Simulation summary

PET-OMat (a learned potential that was trained on PBE), at its own relaxed structure and not DFT's run on thenardite-type Ag2SO4 finished: volume = 14.6 Å³ per atom; vs experiment: volume 13.40 Å³/atom (diffraction)
PBEsol run on A15 Nb3Pb finished: volume = 18.7 Å³ per atom; vs experiment: volume 18.96 Å³/atom (diffraction)
vdW-DF2 run on YTe3 [Cmcm] finished: volume = 34.1 Å³ per atom
BLYP run on L10 PtHg finished: volume = 19.5 Å³ per atom; vs experiment: volume 16.88 Å³/atom (diffraction)
r2SCANh run on Re2Al [I4/mmm] finished: volume = 14.1 Å³ per atom
revPBE+D3 run on marcasite-type RuSb2 finished: volume = 20.7 Å³ per atom; vs experiment: volume 21.05 Å³/atom (diffraction)
r2SCAN0 run on MgCu2-type ZrFe2 finished: volume = 15.9 Å³ per atom; vs experiment: volume 14.83 Å³/atom (diffraction)
MS2 run on B2 MgAg [Pm-3m, #221] finished: volume = 17.8 Å³ per atom; vs experiment: volume 18.00 Å³/atom (diffraction)
SCAN run on NiAs-type PtSn [P63/mmc] finished: volume = 19.8 Å³ per atom; vs experiment: volume 19.91 Å³/atom (diffraction)
HSE06 run on Zn2MoO4(TeO3) [P2_1, #4] finished: volume = 14.6 Å³ per atom; vs experiment: volume 14.14 Å³/atom (293 K, diffraction)
revPBE run on Ni3Si [Pm-3m, #221] finished: volume = 11.0 Å³ per atom
HSEsol run on 6H-B phase of Ba3NiSb2O9 finished: volume = 13.5 Å³ per atom; vs experiment: volume 14.15 Å³/atom (diffraction)
r2SCAN+rVV10 run on monoclinic Cu2SnS3 finished: volume = 19.7 Å³ per atom; vs experiment: volume 20.06 Å³/atom (293 K, diffraction)
rev-vdW-DF2 run on Hf3Ge2 [P4/mbm, #127] finished: volume = 18.6 Å³ per atom
rVV10 run on delta-Y2S3 [P21/m] finished: volume = 24.2 Å³ per atom; vs experiment: volume 23.57 Å³/atom (293 K, diffraction)
PBE+D3 run on BaMn2Sb2 [I4/mmm, #139] (remark: D3 may have made this false) finished: volume = 26.0 Å³ per atom